First-principles data

Ga2AlN3 [I-4m2], -0.8% uniaxial strain along [110]; DFT (r2SCAN); lattice constant a: 3.147 Å; c-axis lattice parameter: 13.39 Å; theoretical density: 5.218 g/cm^3; mean nearest-neighbour distance: 1.919 Å; min. N–1NN distance: 1.893 Å; longest N bond length in the first coordination shell: 1.951 Å
ZrNbGe2O8 [Immm], at 5 GPa; PET-OMat-S (machine-learned potential); volume: 11.0 Å^3/atom
HgZn3STe3 [No. 38]; MACE-MPA-0 (machine-learned potential); heat of formation: -0.44 eV atom⁻¹
Mo2Cr3Fe [No. 166], -1.5% [11-20] uniaxial strain; hybrid DFT (HSE06); volume: 12.3 Å^3/atom
Ti2MoSi6 [No. 21]; PET-OMAD-S (machine-learned potential); incompressibility: 156 GPa
Ag3Sb [No. 59], (010) plane strained biaxially by +2.25%; hybrid DFT (HSE06); average DOS within approximately ±0.2 eV of the Fermi level: 0.142 states/eV per atom; strain energy E_s: 6.252 meV per atom; direction-averaged in-plane stress σ_ip (positive for tension): 2.114 GPa
ordered ZrTe0.5S0.5 [No. 26]; DFT (r2SCAN); average bond length from S to its 6 closest atoms: 2.809 Å
InGa3AlSb5 [No. 160], (0001) plane strained biaxially by -2%; r2SCAN+SOC; volume: 29.3 Å^3/atom
Ti2TaNbC4 [No. 99]; DFT (PBEsol); heat of formation: -0.83 eV atom⁻¹
vacancy-ordered double perovskite Rb2SnCl6 [Fm-3m], +1% uniaxial strain along [001]; DFT (PBEsol); volume: 28.8 Å^3/atom; vs measured: unstrained Rb2SnCl6 (Fm-3m): volume = 28.94 Å³/atom (diffraction)
chalcopyrite CuBSe2 [No. 122]; DFT (r2SCAN); softest optical mode frequency at q = 0 (negative if unstable): 77.63 1/cm; Tr(κ_L)/3 at room temperature: 7.561 W/m-K; lattice contribution to the thermal conductivity normal to the c axis at room temperature: 7.138 W/m-K; lattice thermal conductivity in the c direction at room temperature: 8.409 W/m-K; κ_l,avg (300 K, no isotope scattering): 7.813 W/m-K
LiCN [No. 62]; DFT (PBEsol) (remark: doubtful: two programs disagree under PBEsol); softest optical mode frequency at q = 0 (negative if unstable): 52.61 1/cm
SnHf2SiO8 [Cmmm]; DFT (LDA); direction-averaged hole mass m_h (harmonic mean): 1.814 mₑ
Ti2InN [R-3m]; MS2; calculated electronic band gap: 0.00 eV; vs measured: Ti2InN (Cr2AlC type, P63/mmc): band gap = 0 eV (a metal, no gap)
BaSr2ZrAl2O9 [No. 164], (0001) plane strained biaxially by -0.5%; DFT (r2SCAN); strain along the (0001) plane normal: 0.360 %
Pb3Hf2TiO9 [No. 156]; DFT (r2SCAN); volume: 13.7 Å^3/atom
Al3NP2 [No. 186], under 2.5 GPa pressure; HSEsol; calculated lowest direct bandgap: 0.885 eV
Ga2NAs [No. 115], using the Ga2NP cell parameters; SevenNet-l3i5+D3(BJ) (machine-learned potential); softest optical mode frequency at q = 0 (negative if unstable): 58.37 1/cm
IrRuSi2 [Pmn21]; DFT (PBEsol); Debye temperature derived from elastic moduli: 483.4 K
Ag2Au2SnPbO4 [No. 5], (001) plane strained biaxially by -0.5%; DFT (PBEsol); volume: 16.6 Å^3/atom
Ca3Sn2PbTe6 [No. 12], (001) plane strained biaxially by +0.5%; DFT (r2SCAN) (remark: without LO-TO splitting); maximum zone-center phonon frequency (no LO-TO splitting): 161 1/cm
Ag3In2GaTe6 [No. 5]; r2SCAN0; calculated lowest direct bandgap: 1.533 eV
Zn2HgAsI3 [No. 6], (010) plane strained biaxially by +2.4%; PET-OMAD-S (machine-learned potential) (remark: without LO-TO splitting); maximum zone-center phonon frequency (no LO-TO splitting): 249 1/cm
Be2SnZn2Se5 [No. 44]; PET-OMat-S+D3(BJ) (machine-learned potential) (remark: without LO-TO splitting); maximum zone-center phonon frequency (no LO-TO splitting): 552 1/cm
BeLi2Cl4 [No. 121]; hybrid DFT (HSE06); elastic stiffness coefficient c33: 28.31 GPa; elastic stiffness coefficient c44: 12.45 GPa; ν (Hill average): 0.304; aggregate compressional wave velocity V_P: 4.076 km/s; v_t (polycrystal): 2.161 km/s; Debye temperature derived from elastic moduli: 256.5 K
AgZnVO4 [No. 82], (100) plane strained biaxially by -0.8%; DFT (r2SCAN) (remark: without LO-TO splitting); maximum zone-center phonon frequency (no LO-TO splitting): 852 1/cm
Co2MnFe [No. 123]; DFT (r2SCAN); magnetization M: 2.27 μB/atom
CdHg3Te4 [R3m]; HISS; volume: 34.6 Å^3/atom
CdZn4Se5 [R3m], -0.75% biaxial strain in the (0001) plane; revM11 (remark: doubtful: the k-mesh, or the interpolation on it, may be too coarse); calculated lowest direct bandgap: 7.645 eV; vs measured: Cd0.2Zn0.8Se (alloy, zincblende, F-43m): band gap = 2.37 eV (film, 300 K, spectroscopic ellipsometry)
Li4GaBr5 [No. 87]; PET-OMat-S (machine-learned potential); softest optical mode frequency at q = 0 (negative if unstable): -80.33 1/cm
Ga3PAs2 [No. 44]; DFT (PBEsol); v_t (polycrystal): 3.061 km/s; Debye temperature derived from elastic moduli: 361.9 K
Al2Sn2Si2O11 [No. 2]; SCAN+rVV10; heat of formation: -2.55 eV atom⁻¹